Computed values

Formula; Symmetry; System; Method; Remark; Result; experimental value
Si4Ge2CSn; P3m1; P3m1 order with 31% unlike pairs; GFN1-xTB (tight binding); -; density of states within about 0.4 eV of the Fermi energy 0.206 states/eV per atom; -
GaAuHf; P-6m2, no. 187; -; SCAN; -; density of states within about 0.4 eV of the Fermi energy 0.429 states/eV per atom; -
PbTiCSn; P3m1, no. 156; -; r²SCAN; -; density of states within about 0.4 eV of the Fermi energy 0.521 states/eV per atom; -
AlIn5As6; Immm, no. 71; -; TPSS; -; density of states within about 0.4 eV of the Fermi energy 0.414 states/eV per atom; -
Al2Zr8C3N3; P-3m1, no. 164; -; PW91; -; density of states within about 0.4 eV of the Fermi energy 0.383 states/eV per atom; -
Sr3FeWO7; I4mm; -; PBE; doubtful; "density of states within about 0.4 eV of the Fermi energy 0.337 states/eV per atom; spin polarization near the Fermi level -43.73 %"; -
Mo2WN3; P63/mmc, no. 194; -; r²SCAN; -; "density of states within about 0.4 eV of the Fermi energy 0.448 states/eV per atom; ΔE vs. P-6m2 order -2.835 meV atom⁻¹"; -
GaAlNSb; Pc, no. 7; uniaxial strain ∥ [001]: +1.5%, transverse dimensions constant; PBE; -; "density of states within about 0.4 eV of the Fermi energy 0.106 states/eV per atom; energy difference ΔE with respect to the unstrained lattice 1.946 meV atom⁻¹; σ_uniaxial (tensile > 0) 2.298 GPa"; -
Sn2Si6C5Ge3; P3m1, no. 156; sheared by +1.5% between the [1-100] and [0001] axes; TPSS; -; density of states within about 0.4 eV of the Fermi energy 0.171 states/eV per atom; -
Sn6C; P-31c, no. 163; in the Sn6O lattice; PBEsol; doubtful; density of states within about 0.4 eV of the Fermi energy 0.499 states/eV per atom; -
TaHfC2; Pm, no. 6; sheared by +4.5% between the [001] and [010] axes; r²SCAN; -; "density of states within about 0.4 eV of the Fermi energy 0.235 states/eV per atom; energy difference ΔE with respect to the unstrained lattice 17.77 meV atom⁻¹; σ_shear 10.77 GPa"; -
Ni3Na2SbO8; R-3m, no. 166; -; PBEsol; -; "density of states within about 0.4 eV of the Fermi energy 0.413 states/eV per atom; spin polarization near the Fermi level 82.46 %; maximum spin magnetic moment on a single atom 0.722 μB"; -
ordered Zr0.25Ti0.75Se2; P-4m2, no. 115; (100) in-plane biaxial strain of +2%, no out-of-plane cell relaxation; MS2; -; density of states within about 0.4 eV of the Fermi energy 0.296 states/eV per atom; -
Li5In3O4; C2/m, no. 12; -; PBE; -; density of states within about 0.4 eV of the Fermi energy 0.189 states/eV per atom; -
Ag8Rb2Te3Se3; Pmm2, no. 25; in the Cs2Ag8Te3Se3 lattice; PBEsol; -; density of states within about 0.4 eV of the Fermi energy 0.366 states/eV per atom; -
Hf6ZrTaN8; Fmm2; +3% biaxial strain in the (100) plane; PBEsol; -; "density of states within about 0.4 eV of the Fermi energy 0.301 states/eV per atom; energy difference ΔE with respect to the unstrained lattice 37.16 meV atom⁻¹; avg. in-plane stress (+ = tension) 16.86 GPa"; -
AlNb4C3 MAX phase; -; -; PBE; -; density of states within about 0.4 eV of the Fermi energy 0.298 states/eV per atom; -
ScNaN2I2; P4/mbm, no. 127; -; TPSS; -; density of states within about 0.4 eV of the Fermi energy 0.359 states/eV per atom; -
PtNi; R-3m, no. 166; ferromagnetically ordered; PBE; -; "density of states within about 0.4 eV of the Fermi energy 1.382 states/eV per atom; spin polarization near the Fermi level -51.48 %; maximum spin magnetic moment on a single atom 0.826 μB"; Ni0.5Pt0.5 (alloy, Fm-3m): ordered moment = 0.28 μB (for Ni, magnetic diffuse neutron scattering)
MoTe2; P21/m, no. 11; under uniaxial strain of -0.5% in the [010] direction; LDA; -; density of states within about 0.4 eV of the Fermi energy 0.359 states/eV per atom; -
Rh2CuN2Cl2; R3m, no. 160; (11-20) in-plane biaxial strain of +2.25%, no out-of-plane cell relaxation; PBEsol; -; "density of states within about 0.4 eV of the Fermi energy 0.452 states/eV per atom; energy difference ΔE with respect to the unstrained lattice 11.32 meV atom⁻¹; avg. in-plane stress (+ = tension) 5.548 GPa"; -
RhPtO4; Pmmm; -1.2% biaxial strain in the (001) plane; PBEsol; -; density of states within about 0.4 eV of the Fermi energy 0.556 states/eV per atom; -
VTi6SiC4; P-6m2, no. 187; (10-10) in-plane biaxial strain of +3%, no out-of-plane cell relaxation; PBEsol; -; "density of states within about 0.4 eV of the Fermi energy 0.544 states/eV per atom; spin polarization near the Fermi level 2.68 %; maximum spin magnetic moment on a single atom 0.844 μB; avg. in-plane stress (+ = tension) 10.92 GPa"; -
ordered W0.75Mo0.25Si2; C2/m, no. 12; -; LDA; -; density of states within about 0.4 eV of the Fermi energy 0.129 states/eV per atom; -